rev-vdW-DF2 predicts that W4SeTe7 (P3m1) (-2% biaxial strain in the (0001) plane) has a strain energy of 10.59 meV per atom and a mean biaxial stress (tension positive) of -3.495 GPa. DFT-r2SCAN predicts that AgLiNbZr (Pmm2) (-1% (100) biaxial strain) has a mean atomic volume of 18 Å³/atom. DFT-PBEsol predicts that F6PdRb2 (Fm-3m) (biaxially strained by -3% in the (001) plane, cell otherwise fixed) has a mean distance to the closest neighbouring atom of 2.150 Å, a distance from rubidium to the closest atom in its first coordination shell of 2.943 Å and a longest Rb–X distance (X = first-shell neighbor) of 2.985 Å. DFT-PBE gives AlCoCu (P3m1) a total density of states (TDOS) at E_F of 0.817 states/eV per atom, an average electron speed at the Fermi level of 2.517 10⁵ m/s, a spin polarization near the Fermi level of -50.13 % and a largest atomic spin magnetic moment of 1.137 Bohr magnetons. GLLB-SC gives MgO (Fm-3m) a theoretical minimum direct energy gap of 7.979 eV. Experiment gives it a band gap of 7.7 eV (rock salt). DFT (LDA) predicts that Pt2Si (P63/mmc) (20 GPa) has a mean atomic volume of 13 Å³/atom. Measurements on Pt2Si (I4/mmm) at ambient pressure find a volume of 15.49 Å³/atom (diffraction). PET-OMAD-S (machine-learned potential) predicts that C3Nb4W2 (C2/m) (remark: without LO-TO splitting) has a highest Γ-point phonon frequency of 657 1/cm. SevenNet-0 (machine-learned potential) predicts that EuF2S2Zr (P4mm) has a heat of formation of -2.5 eV per atom.